DFT results

Pb3MgPtTe5 (space group R3m) was studied in DFT (PBEsol), where its atomic volume equals 29 Å^3/atom.
ordered Sc0.5In0.5N (space group P3m1, #156) was studied in DFT (PBEsol), where its atomic volume equals 15 Å^3/atom.
Y2TeSeF2 (space group C2/m) (+0.5% biaxial strain in the (010) plane) was studied in MACE-MPA-0 (machine-learned potential), where its atomic volume equals 24 Å^3/atom.
Within hybrid DFT (HSE06), Ti2Se (space group P63/mmc, #194) (-2.4% biaxial strain in the (0001) plane) is found to have an atomic volume of 17 Å^3/atom. When unstrained Ti2Se (Pnnm) is measured, the volume is 16.46 Å³/atom (diffraction).
ordered K0.5Na0.5MgSi2O5F (space group C2/m, #12) was studied in hybrid DFT (HSE06), where its atomic volume equals 12 Å^3/atom. In the lab, it shows a volume of 12.02 Å³/atom (diffraction).
Within DFT (PBEsol), Ag3Ga2 (space group P-3m1) is found to have an atomic volume of 18 Å^3/atom.
ScRhZn2 (space group I4/mmm, #139) was studied in DFT (LDA), where its atomic volume equals 14 Å^3/atom.
MgCd5S2Te4 (space group P3m1, #156) was studied in hybrid DFT (HSE06), where its atomic volume equals 32 Å^3/atom.